| Formula | Space group | Method | Average volume per atom [Å³/atom] | experiment |
|---|---|---|---|---|
| yttrium platinum silicide YPtSi | I4_1md | r2SCAN | 20.0 | - |
| Cd1 Ge2 O6 Zn1 | C2/c | HSE06 | 12.1 | - |
| MgPtSn | F-43m | LDA | 20.1 | - |
| niobium nickel rhodium boride Nb3Ni2Rh4B6 | P1 | r2SCAN | 10.7 | - |
| Ge1 Te2 Zr2 | R-3m | r2SCAN+rVV10 | 26.0 | - |
| thallium selenide TlSe | Fm-3m | r2SCAN | 27.2 | TlSe (I4/mcm): volume 28.02 Å³/atom (diffraction) |
| potassium thallium sulfide KTlS2 | I-42d | HSE06 | 30.8 | - |
| B2 Mg1 O6 Sn2 | P-3 | r2SCAN+rVV10 | 13.5 | - |
| Ge1 Pb1 Se2 | R3m | r2SCAN+rVV10 | 25.6 | - |
| Cl2 F2 K1 Sb1 | P2_1/m | r2SCAN | 23.8 | - |
| lead indium bromide PbInBr3 | Cmcm | r2SCAN | 34.9 | - |
| Hf-Re-Os compound Hf2ReOs | Fm-3m | PBEsol | 16.9 | - |
| osmium tin germanide Os2SnGe2 | Pbcn | r2SCAN+rVV10 | 16.5 | - |
| rubidium lead oxide Rb2Pb2O3 | I2_13 | r2SCAN+rVV10 | 23.2 | - |
| barium lanthanum niobium oxide Ba2LaNbO6 | C2/m | HSE06 | 16.1 | volume 15.61 Å³/atom (300 K, diffraction) |
| calcium titanium sulfide Ca2TiS4 | Pnma | r2SCAN+rVV10 | 25.4 | - |